[r2SCAN] MoSBr in F-43m, #216: V/N = 21.0 Å3/atom
[r²SCAN+D4] arsenic trisulfide in C2, #5: V/N = 24.4 Å3/atom; vs experiment: As2S3 (P21/c): volume 23.38 Å³/atom (diffraction)
[r2SCAN] SrSnN2 in I-42d, #122: V/N = 17.0 Å3/atom
[r²SCAN+rVV10] LaHTe in P4/nmm, #129: V/N = 22.5 Å3/atom
[r2SCAN] CeThSb2N2 in P4mm, #99: V/N = 23.0 Å3/atom
[PBEsol] Zr2Nb2MoAl in Ama2: V/N = 18.5 Å3/atom
[r2SCAN] α-yttrium trialuminide: V/N = 19.6 Å3/atom
[PBEsol] ScHfRhPt in F-43m: V/N = 17.1 Å3/atom